Simulation summary

formula  symmetry  system  method  remark  result  lab value
rock-salt RbH  Fm-3m, no. 225  (110) face, 12.6 Å thick film  PBE+D4  -  computed Eg (direct) 2.615 eV  bulk RbH (Fm-3m): optical gap 4.91 eV (at an unstated temperature, by optical transmission)
half-Heusler LuNiSb  F-43m  (110) surface, 4.4 Å film  PBE  doubtful: it includes the strain energy of another functional's geometry  surface formation energy 1.23 J/m²  -
ordered In0.5Ga0.5Se  P-3m1, no. 164  -  PBEsol+D3(BJ)  -  harmonic average of the effective mass of holes over crystal directions 0.121 m₀  -
ordered In0.4Al0.6Sb  R3m, no. 160  (11-20) face, 4.5 Å thick film  PET-OMat-S (machine-learned potential)  -  surface formation energy 0.37 J/m²  -
SnMn2Ti  Ama2, no. 40  (100) face, 6.6 Å thick film  PBEsol  -  surface formation energy 1.59 J/m²  -
CuCo2  P-3m1, no. 164  -  EAM (force field)  -  stiffness matrix element C44 52.86 GPa; Poisson's ratio (Hill) 0.326  -
Gd3LaO6  Pm, no. 6  O-site N (site 1 of 6), site fraction 1/18  HSE06  doubtful  computed widest gap in the density of states around EF 2.341 eV  -
L12 Ag3Au  Pm-3m  (111) surface, 7.0 Å film  PBEsol  -  electron work function 4.85 eV  -
Al2TiYO6  R3, no. 146  -  r2SCAN  -  maximum local spin moment 0.810 μ_B  -
rock-salt MgSe  Fm-3m  (110) surface, 7.8 Å film  vdW-DF  -  VBM depth below vacuum 5.18 eV  -
Si2GeO6  C222, no. 21  -  r2SCAN  doubtful: it includes the strain energy of another functional's geometry  energy relative to the composition-weighted average of SiO2 and GeO2 in their P6222 forms 3.163 meV/atom  -
MoTaS2Se2  P3m1, no. 156  Ta-site Sb, site fraction 1/4  LDA  -  density of states within about 0.4 eV of the Fermi energy 0.251 states/eV per atom  -
Sb2Se3  Pnma, no. 62  2D sheet, 2-layer slab  PBE+D3(BJ)  -  VBM depth below vacuum 4.96 eV  Sb2Se3 (orthorhombic, Pbnm setting, Pnma): ionisation energy 5.13 eV ((100) face, XPS valence band edge and secondary electron cut-off)
MoCo6Si6  P6/mmm, no. 191  (10-11) face, 11.0 Å thick film  LDA  -  density of states within about 0.2 eV of the Fermi energy 0.765 states/eV per atom  -
WNbSe4  Pmmn, no. 59  neutral Nb vacancy, 24-atom simulation cell  PBE+D3(BJ)  -  average outward relaxation of the first-neighbor shell around the defect -0.003 Å; largest displacement magnitude among host-lattice atoms 0.064 Å  -
MgPb3I8  P2/m  sheet, 1 layer  PBE0@PBE  -  computed electronic band gap 4.08 eV  -